Zr2YN3 (I4/mmm, no. 139), ε_biax = -0.5% in the (001) plane
functional: r²SCAN
strain normal to the (001) plane: 0.225 %

La2MnO2 (I4/mmm)
functional: GGA-PBEsol
remark: not the ground state
formation energy: -1.89 eV per atom

AlTa4C2As (P-6m2, no. 187)
functional: HSE
formation energy: -0.67 eV per atom

BaCu4As2 (Cmmm), at 5 GPa
functional: HSE
volume: 17.6 Å³ per atom
experiment: BaCu4As2 (R-3m) at ambient pressure: volume 18.09 Å³/atom (diffraction)

MoCrNb (Imma, no. 74)
functional: SevenNet-0 (machine-learned potential)
shear modulus (Hill average): 35.80 GPa
Young's modulus (Hill average): 101.1 GPa
highest zone-centre vibration of the computed cell: 260.8 cm⁻¹
energy of mixing from NbCr2 and NbMo2 in the Fd-3m structure: 12.63 meV/atom
Poisson's ratio (Hill average): 0.412
longitudinal speed of sound in a polycrystal: 5.284 km/s

C49 TiSi2, +3% axial strain in the [001] direction
functional: rMS-RPBEl
density of states within about 0.2 eV of the Fermi level: 0.264 states/eV per atom
energy relative to the unstrained cell: 10.53 meV/atom
uniaxial stress, positive in tension: 7.816 GPa

Al4AgZnAu4Sr2 (C2/m, no. 12), at 2 GPa
functional: r2SCAN+D4
volume: 20.2 Å³ per atom

TiTe2 (P63mc, no. 186)
functional: r2SCAN+rVV10
lowest optical phonon at the zone centre (negative if imaginary): 20.70 cm⁻¹